Calculated properties

Crystal; Symmetry; Case; Method; Remark; Result; measured
Na2In3Ge3; P63cm; (0001) surface; r2SCAN; -; specific surface energy 0.52 J/m²; -
BiOF; Pnma, orthorhombic; -; r2SCAN+D4; -; volume per atom 14.4 A^3/atom; BiOF (P4/nmm): volume = 14.57 Å³/atom (diffraction)
metamunirite (NaVO3); -; -; DD-r2SCANH; -; calculated band-gap energy 6.17 eV; NaVO3 (C2/c): band gap = 3.1 eV (powder, 295 K, diffuse reflectance)
La4As3; I-43d, cubic; -; anisotropic Eliashberg theory in PBEsol; -; superconducting critical temperature T_c (anisotropic Migdal–Eliashberg) 4.2 K; superconducting temperature = 0.65 K (anti-Th3P4 type)
V2O5; P4/n, tetragonal; -; r2SCAN+rVV10; -; bulk modulus B 40 GPa; V2O5 (Pmmn): bulk modulus = 50 GPa
CAsOF7; Cm, monoclinic; -; r2SCAN+D4; -; formation energy -2.02 eV per atom; -
ScTi4ZnB4N; Pmmm, orthorhombic; -; r2SCAN; -; "volumetric mass density 4.92 g/cc; energy relative to the most stable decomposition products 30 meV/atom; atomisation energy per atom 5.94 eV per atom; Fermi-level density of states 0.33 per eV per atom"; -
ZnB2Se4; I-4; temperature: 300, grain: 20; r2SCAN; -; "r2SCAN-BTE phonon thermal conductivity at 300 K, maximised over all directions 14.42 W/m·K; κ_L (avg., isotopically pure, 300 K, r2SCAN-BTE) 13.45 W/m·K; r2SCAN BTE 4ph share of heat-carrying phonon scattering at T = 300 K 3.4 %; phonon mean free path at 50% cumulative lattice thermal conductivity at 300 K (BTE, r2SCAN) 113.7 nm; aa component of the lattice thermal conductivity tensor at 300 K (BTE with r2SCAN force constants) 11.81 W/m·K; κ_L along b at 300 K (r2SCAN, phonon BTE) 11.81 W/m·K"; -
cubic Mg2Sn; -; (111) surface; r2SCAN+rVV10; -; specific surface energy 0.61 J/m²; -
KFePtO4; P21/m, monoclinic; temperature: 300, mass of: Pt, mass: 55.0; Boltzmann equation in r2SCAN+U, with Pt's mass set to 55; without scattering by spins; "κ_ph along b (300 K, Peierls–Boltzmann equation, r²SCAN+U, mass substitution on one element) 11.71 W/m·K; κ_L along c at 300 K (r2SCAN+U BTE, modified mass for one element) 3.12 W/m·K"; -
K2BaHgSb2; Pmc21, orthorhombic; -; HSE06; -; calculated band-gap energy 0.33 eV; -
Ag2MgSiTe4; I-4, tetragonal; temperature: 300; derived from AMSET without the carriers' screening of phonons (r2SCAN's bands fitted to HSE06's, with spin-orbit coupling), and from the phonons' Boltzmann equation (r2SCAN+rVV10); -; n-type zT_max at 900 K with κ_lat extrapolated from 300 K 1.91; -
Y2BeSi3; P6/mmm, hexagonal; -; r2SCAN; -; "modulus of rigidity (G) 78 GPa; modulus of elasticity 185 GPa"; -
LiSiSe; P-3m1; -; r2SCAN with independent particles and HSE06's gap, where absorption reaches 1 per μm; -; photon energy at which the absorption coefficient reaches 1 μm⁻¹ 1.21 eV; -
InGeSe; R-3m, rhombohedral; -; r2SCAN; -; "modulus of rigidity (G) 15 GPa; modulus of elasticity 37 GPa"; -
O3-type NaCoO2; -; -; r2SCAN+U; -; volume per atom 9.3 A^3/atom; -